Computed values

## Ba₂LaTaO₆ [C2/m], -2% biaxial strain in the (001) plane
DFT (PBEsol) results
cell volume per atom: 15.5 Å^3/atom

## CsKH2 [R3m]
r2SCAN meta-GGA results
formation energy: -0.25 eV/atom

## MoIr₃ [P6₃/mmc]
HSE06 hybrid DFT results
formation energy: -0.39 eV/atom

## Mg2Sc6O [Fm-3m]
PET-OMAD-S (machine-learned potential) results
remark: without LO-TO splitting
highest Γ-point phonon frequency: 396 cm-1

## Cs₂Sn₂Br₃Cl₂I [Amm2]
DFT (PBEsol) results
formation energy: -1.37 eV/atom

## BaCa₂SeO₆ [R3̄]
r2SCAN meta-GGA results
cell volume per atom: 14.2 Å^3/atom

## MnP-type tungsten phosphide [Pnma]
HSE06 hybrid DFT results
cell volume per atom: 14.3 Å^3/atom
experimental value: volume = 14.39 Å³/atom (diffraction)

## WPt₂Cu [Pmmm]
r2SCAN meta-GGA results
remark: without LO-TO splitting
highest Γ-point phonon frequency: 201 cm-1